DFT results

IrCuAl2 [P3m1, trigonal]; SevenNet-0 (machine-learned potential); shear modulus (Hill average) 34.14 GPa; Young's modulus (Hill average) 93.41 GPa; elastic constant C11 141.9 GPa; elastic constant C12 84.04 GPa; elastic constant C13 109.9 GPa; elastic constant C33 214.5 GPa
Sc2Se2Te, sheet; DFT (LDA); calculated band gap 0.9 eV
antifluorite Li2S [Fm-3m, cubic]; r²SCAN+D3(BJ); elastic constant C44 37.54 GPa; Poisson's ratio (Hill average) 0.175; longitudinal speed of sound in a polycrystal 7.388 km/s; transverse speed of sound in a polycrystal 4.636 km/s; elastic Debye temperature 614.8 K
MgHf2O5 [Cmcm]; SevenNet-0+D3(BJ) (machine-learned potential); bulk modulus 145 GPa
GeSi4 [R-3m, rhombohedral]; DFT-PBEsol; volume 21 Å³ per atom
Zr2SiPb [Pmn21]; DFT-PBEsol; density 8.410 g/cm³; mean distance to the nearest neighbour 2.739 Å; lattice constant a 3.943 Å; lattice constant b 7.401 Å; lattice constant c 5.652 Å; mean distance from the Pb site to its 9 nearest neighbours 2.936 Å
W4N3 [I4/mmm]; PW91; density of states within about 0.2 eV of the Fermi level 0.693 states/eV per atom
ZrSi4C3Ge2 [R3m], at 9 GPa; r²SCAN+rVV10 (remark: doubtful: the cells may differ in a second way, such as a distortion that only some of them made, so their differences needn't come from the stated change); volume 13 Å³ per atom
GaN, uniaxial strain ∥ [0001]: -2%; DFT-PBEsol; lowest optical phonon at the zone centre (negative if imaginary) 138.5 cm⁻¹; mean electronic relative permittivity 5.759; long-wavelength refractive index (mean over directions) 2.400; vs experimental value: unstrained GaN (P63mc): electronic permittivity = 5.3; unstrained GaN (wurtzite, P63mc): refractive index = 2.29 (at 1240 nm)
Be3HgO4 [I-42m, tetragonal]; r²SCAN+rVV10; shear modulus (Hill average) 80.78 GPa; Young's modulus (Hill average) 211.3 GPa; elastic constant C11 279.7 GPa; elastic constant C12 148.4 GPa; elastic constant C13 144.1 GPa
CuPdNiSn [F-43m, cubic], lattice fixed to that of CuPdNiGa; DFT (LDA); calculated band gap 0.0 eV
Li8GeO6 [P6_3cm, hexagonal], uniaxial strain ∥ [1-100]: +4.5%; PET-OMAD-S (machine-learned potential); volume 9 Å³ per atom; vs experimental value: unstrained Li8GeO6 (P63cm): volume = 9.37 Å³/atom (diffraction)
NiPS3, sheet, biaxial in-plane strain ε = +4.5%; DFT (LDA) (remark: doubtful); density of states within about 0.2 eV of the Fermi level 0.664 states/eV per atom; energy relative to the unstrained cell 42.70 meV/atom; mean in-plane stress, positive in tension 5.004 N/m
Ba2BiNbO6 [Fm-3m, cubic]; DFT-PBE; volume 16 Å³ per atom
B1 LuSe; DFT-PBE; density 9.447 g/cm³; mean distance to the nearest neighbour 2.815 Å; lattice constant a 5.631 Å; mean distance from the Se site to its 6 nearest neighbours 2.815 Å; vs experimental value: a = 5.572 Å (NaCl type, 298 K)
ZnSiN2 [P-6m2, hexagonal]; r²SCAN+D3(BJ); density of states within about 0.2 eV of the Fermi level 0.257 states/eV per atom; mean Fermi velocity 5.180 10⁵ m/s
EuGaO3 [C2/m, monoclinic], uniaxial strain ∥ [100]: +0.8%; hybrid DFT (HSE06); largest spin moment on one atom 5.900 μB
InGa2PSb2 [P3m1, trigonal]; PET-OMat-S (machine-learned potential); volume 29 Å³ per atom
V2O5 [Cmmm, orthorhombic]; AM05; density of states within about 0.2 eV of the Fermi level 0.183 states/eV per atom
RbCrSn3O8 [Cm, monoclinic]; PBE+U; lattice constant a 14.87 Å; lattice constant b 3.214 Å; lattice constant c 10.56 Å; β of the conventional cell 134.4 °
MgCd2HgSe4 [Amm2, orthorhombic]; DFT-PBE; formation energy -0.7 eV per atom
ZnTlGaO4 [R3m, rhombohedral]; DFT-PBE; formation energy -1.3 eV per atom
magnesite (MgCO3) [R-3c, rhombohedral], biaxially strained by +2% in the (0001) plane; optB88-vdW; energy relative to the unstrained cell 6.534 meV/atom; mean in-plane stress, positive in tension 5.294 GPa
W2Mo2SeTe7 [P3m1, trigonal], (0001) plane strained biaxially by -3%, remaining dimensions unchanged; optB88-vdW; calculated smallest direct gap 0.768 eV
In6S7 [P2_1/m, monoclinic]; DFT (r2SCAN); volume 23 Å³ per atom; vs experimental value: volume = 22.86 Å³/atom (diffraction)
Sc2ZnPb [P4/mmm, tetragonal], uniaxial strain ∥ [100]: +4.5%; PET-OMat-S (machine-learned potential); energy relative to the unstrained cell 1.246 meV/atom; uniaxial stress, positive in tension 0.066 GPa
cubic K2SiF6 [Fm-3m, cubic]; PBEsol+D3; formation energy -3.4 eV per atom; vs experimental value: formation enthalpy = -2956 kJ/mol, or -3.4041 eV/atom (298 K)
LaGa2 [P6/mmm, hexagonal], lattice fixed to that of YGa2; PW91; bulk modulus 111 GPa
Sr2CaHf2O7 [I4mm, tetragonal]; DFT-PBE; hole mass (harmonic mean over directions) 1.388 m_e
Sn3MoSe4Te4 [P3m1]; DFT (r2SCAN); density of states within about 0.4 eV of the Fermi level 0.456 states/eV per atom
RuCu [P4/mmm, tetragonal]; WC; density of states within about 0.2 eV of the Fermi level 1.442 states/eV per atom; mean Fermi velocity 3.612 10⁵ m/s
Fe2CoMn [P4/mmm, tetragonal]; MACE-MPA-0 (machine-learned potential); bulk modulus 120 GPa